LuTaO<sub>4</sub> (space group P2/c), tantalum-site niobium, site fraction 1/4 by GGA-PBE => unit cell dimension a 5.011 angstrom, unit-cell parameter b 5.739 angstrom, c 5.242 angstrom, mean distance between the dopant and its 6 nearest neighbours 2.024 angstrom, atomic volume change ΔΩ/Ω<sub>0</sub> -0.309 %
marcasite-type CuSe<sub>2</sub>, (1 0 0) facet, thickness t = 15.0 Å by GGA-PBE => calculated energy band gap 0.00 eV [experiment: bulk CuSe2 (Pa-3): band gap 0 eV (a metal, no gap)]
W<sub>2</sub>MoCrN<sub>4</sub> (space group Cm) by SevenNet-l3i5 (machine-learned potential) => lowest zone-center optical phonon frequency (negative if imaginary) 69.72 cm⁻¹
L12 ZrIr<sub>3</sub> (space group Pm-3m), (1 1 1) facet, thickness t = 6.9 Å by GGA-PBEsol => E<sub>vac</sub> − E<sub>F</sub> 5.13 eV
3R-MoSe<sub>2</sub> (space group R3m), isolated sheet, 3L by PBE+D3(BJ) (remark: doubtful) => valence band maximum below the vacuum level 4.85 eV
WMoSeTe3 (space group P3m1), neutral Te vacancy (site 1 of 3), 24-atom cell, from the pure elements by PET-OMAD-S (machine-learned potential) (remark: doubtful: it includes the strain energy of another functional's geometry) => formation energy 2.71 eV
Hf<sub>2</sub>Zr<sub>3</sub>S<sub>10</sub>, sulfur-site selenium (site 2 of 5) in a sheet, site fraction 1/20 by DFT-LDA => valence band maximum below the vacuum level 6.55 eV
Hf<sub>2</sub>ZrSnO<sub>8</sub> (space group Fmm2) by PBE0@PBE => calculated widest DOS gap near the Fermi level E<sub>F</sub> 6.250 eV, calculated ε(lowest unoccupied) − ε(highest occupied) 6.250 eV